formula & symmetry & case & theory & remark & average volume per atom [Å³/atom] & experiment \\
\hline
NaLi3Ta2Nb2O12 & Cm & -1.5% biaxial strain in the (001) plane & PBE & - & 14.8 & - \\
NiAu$_2$Fe & P4/mmm, tetragonal & - & MACE-MPA-0 (machine-learned potential) & not the ground state & 14.9 & - \\
AuInSb$_2$ & P3m1, trigonal & - & PBEsol & - & 31.0 & - \\
L12 LaSn3 & Pm-3m & - & PET-OMat-S (machine-learned potential) & - & 27.9 & volume 27.17 Å³/atom (diffraction) \\
Cs2TlBiBr6 & Fm-3m & - & PET-OMat-S (machine-learned potential) & - & 44.4 & - \\
Mo$_2$W$_2$SeTe$_7$ & Pm, monoclinic & -1.5% [010] uniaxial strain & rev-vdW-DF2 & - & 24.6 & - \\
ordered Ge$_{0.75}$Sn$_{0.25}$ & Fm$\bar{3}$m, cubic & - & PBE & - & 21.5 & - \\
Sn$_2$SiGeO$_8$ & Cmmm, orthorhombic & under 2 GPa & PBEsol & - & 10.2 & - \\
defect chalcopyrite Al$_2$HgSe$_4$ & I$\bar{4}$, tetragonal & biaxially strained by -3% in the (110) plane & MACE-MPA-0 (machine-learned potential) & - & 26.0 & unstrained Al2HgSe4 (I-4): volume 24.99 Å³/atom (diffraction) \\
MnBaO$_3$ & P6$_3$mc, hexagonal & AFM stacking of FM (0001) layers & PBEsol & - & 13.1 & MnBaO3 (P63/mmc): volume 13.54 Å³/atom (diffraction) \\
ordered Hf$_{0.25}$Ti$_{0.75}$O$_2$ & Cmmm, orthorhombic & biaxially strained by -1.5% in the (100) plane & GFN1-xTB (tight binding) & - & 9.5 & - \\
YPt2InP & P4/nmm & - & r2SCAN & - & 19.5 & - \\
CrBO3 & R-3c & - & MACE-MPA-0 (machine-learned potential) & - & 9.0 & volume 8.59 Å³/atom (diffraction) \\
HgTe & I$\bar{4}$m2, tetragonal & - & PBEsol & - & 34.6 & HgTe (F-43m): volume 33.85 Å³/atom (diffraction) \\
c-HfO$_2$ & - & - & PET-OMat-S+D3(BJ) (machine-learned potential) & - & 10.7 & volume 11.15 Å³/atom (diffraction) \\
Ni$_6$SbSe$_2$ & I4mm, tetragonal & - & MACE-MPA-0 (machine-learned potential) & - & 14.2 & - \\
FeCoPtNi & Pmmm & - & PET-OMat-S (machine-learned potential) & - & 12.4 & - \\
Zr$_2$HfS$_6$ & P$\bar{3}$m1, trigonal & - & PET-MAD-S 1.6+D3(BJ) (machine-learned potential) & - & 22.6 & - \\
RuCo3Si4 & R3 & +1% biaxial strain in the (0001) plane & PBE & - & 11.7 & - \\
δ-TiCu & P4/mmm & - & r2SCAN & - & 14.0 & volume 14.08 Å³/atom (diffraction) \\
LiLaP2O7 & I-4m2 & - & LDA & - & 10.2 & - \\
cubic ZrPbO$_3$ & - & optimized from Pm-3m input geometry & PBEsol & - & 14.2 & ZrPbO3 (Pbam): volume 14.25 Å³/atom (300 K, diffraction) \\
ordered EuCd$_{0.5}$Zn$_{0.5}$ & P4/mmm, tetragonal & - & PET-OMat-S (machine-learned potential) & - & 28.5 & - \\
InKP$_2$S$_7$ & C2, monoclinic & biaxially strained by -3% in the (010) plane & PBEsol & - & 23.7 & unstrained InKP2S7 (C2): volume 24.74 Å³/atom (diffraction) \\
Si & - & - & GFN1-xTB (tight binding) & - & 22.0 & volume 20.02 Å³/atom (diffraction) \\
CrZr$_2$N$_3$ & P$\bar{6}$m2, hexagonal & under 4 GPa & LDA & - & 10.3 & - \\
TiSi$_2$O$_6$ & C222, orthorhombic & -1.6% [010] uniaxial strain & rigid-ion Morse (force field) & - & 15.4 & - \\
Cu2ZnSnSe4 & I-42m & +1.6% biaxial strain in the (001) plane & PBEsol & - & 23.0 & unstrained Cu2ZnSnSe4 (I-42m): volume 22.93 Å³/atom (diffraction) \\
Ge$_2$CO$_6$ & C222, orthorhombic & under 2.5 GPa & PBE & - & 13.1 & - \\
CaHfAu2Sn4 & P4/mmm & - & PBEsol & - & 21.8 & - \\
Pt2S3Se & P3m1 & - & LDA & - & 17.4 & - \\
HfGeW2O10 & Pmm2 & (001) biaxial strain, ε = -1% & PBEsol & - & 12.3 & - \\